Simulation summary

According to PET-OMat-S (machine-learned potential), MgSn2HgSe4 (#74) (Imma chemical order, 46% hetero-pairs) has an average volume per atom of 25.4 A^3/atom.
At the DFT-HSE06 level, PbSnMgTe3 (Imm2) (+1% biaxial strain in the (100) plane) shows an average volume per atom of 31.5 A^3/atom.
In the lab, Cd2Ta2O7 (Fd-3m) shows a volume of 12.71 Å³/atom (diffraction). According to SG4, Cd2Ta2O7 (#12) has an average volume per atom of 15.6 A^3/atom.
According to HSE06+D3, fcc Ar has an average volume per atom of 42.5 A^3/atom.